| Formula | Symmetry | Case | Method | Mean atomic volume [Å3/atom] | measured |
|---|---|---|---|---|---|
| chalcopyrite ZnSnP₂ | I4̄2d | +2.4% (100) biaxial strain | GGA-PBEsol | 22.8 | - |
| alpha-AgGaO₂ | R3̄m | - | AM05 | 12.1 | AgGaO2 (Pna21): volume = 13.59 Å³/atom (293 K, diffraction) |
| Ni2Ta4S7O5 | Amm2 | - | GGA-PBEsol | 18.4 | - |
| orthorhombic PbTiO₃ | Imma | - | r²SCAN | 13.2 | PbTiO3 (P4mm): volume = 12.63 Å³/atom (diffraction) |